Calculated properties

monoclinic HfPtS4 (space group No. 10), uniaxial strain ∥ [100]: +1%
functional: PBE+D3(BJ)
energy relative to the unstrained cell: 0.160 meV/atom
uniaxial stress, positive in tension: 0.357 GPa

tetragonal SrTiO3 (strontium titanate) (space group No. 99)
functional: GGA-PBEsol
remark: doubtful: it includes the strain energy of another functional's geometry
energy of formation: -3.2 eV per atom
experiment: SrTiO3 (Pm-3m): formation enthalpy = -400.9 kcal/mol (298 K)

tetragonal ordered Sr0.5Ca0.5ZrO3 (space group No. 99)
functional: rigid-ion Morse (force field)
remark: doubtful
bulk modulus: 184 GPa

TaNbMo3Mn (space group R3m)
functional: MACE-MPA-0 (machine-learned potential)
energy of formation: 0.0 eV per atom

orthorhombic ordered W0.5Mo0.5N (space group No. 44), (010)-plane biaxial strain: +0.8%
functional: r²SCAN
lattice constant a: 2.874 Å
lattice constant b: 11.38 Å
lattice constant c: 4.990 Å
density: 12.52 g/cm³
mean distance to the nearest neighbour: 2.166 Å
shortest distance from Mo to its first shell of neighbours: 2.168 Å

cubic Li2O (lithium oxide) (space group No. 225)
functional: r²SCAN+D3(BJ)
volume: 8 Å³ per atom
experiment: volume = 8.19 Å³/atom (diffraction)

rhombohedral MnPd (space group No. 166)
functional: GGA-PBE
remark: not the ground state
density of states within about 0.2 eV of the Fermi level: 0.717 states/eV per atom
mean Fermi velocity: 4.902 10⁵ m/s
spin polarisation near the Fermi level: -55.09 %
largest spin moment on one atom: 3.767 μB
experiment: MnPd (CuAuI type, P4/mmm): ordered moment = 4.4 μB (for Mn, 298 K, neutron diffraction)

rhombohedral Gd2MnAlO6 (space group No. 148), external pressure of 16 GPa
functional: GGA-PBE
change in volume: -7.464 %

Ge5C3 (space group P3m1), at 12 GPa
functional: revTPSS
density of states within about 0.2 eV of the Fermi level: 0.258 states/eV per atom

hexagonal ordered ScGa0.5Al0.5O3 (space group No. 187)
functional: GGA-PBEsol
volume: 11 Å³ per atom

rhombohedral Hg2SbCl (space group No. 160)
functional: revPBE+D3(BJ)
energy of formation: -0.1 eV per atom

orthorhombic Ru2CoCu (space group No. 47), (001)-plane biaxial strain: -3%
functional: GGA-PBE
remark: doubtful
density of states within about 0.2 eV of the Fermi level: 1.376 states/eV per atom
mean Fermi velocity: 2.994 10⁵ m/s

orthorhombic ordered Ba0.5Sr0.5TiO3 (space group No. 38), (001)-plane biaxial strain: +4.5%
functional: rigid-ion Morse (force field)
remark: doubtful
volume: 13 Å³ per atom

tetragonal Mn2ZnAl (space group No. 123), uniaxial strain ∥ [001]: -1.6%
functional: PET-OMat-S (machine-learned potential)
energy relative to the unstrained cell: 1.717 meV/atom
uniaxial stress, positive in tension: -2.096 GPa

tetragonal Cd3S2Te (space group No. 119)
functional: GGA-PBE
bulk modulus: 46 GPa

orthorhombic ZrGe3O8 (space group No. 21), (100)-plane biaxial strain: -1%
functional: GGA-PBEsol
energy relative to the unstrained cell: 1.857 meV/atom
mean in-plane stress, positive in tension: -2.431 GPa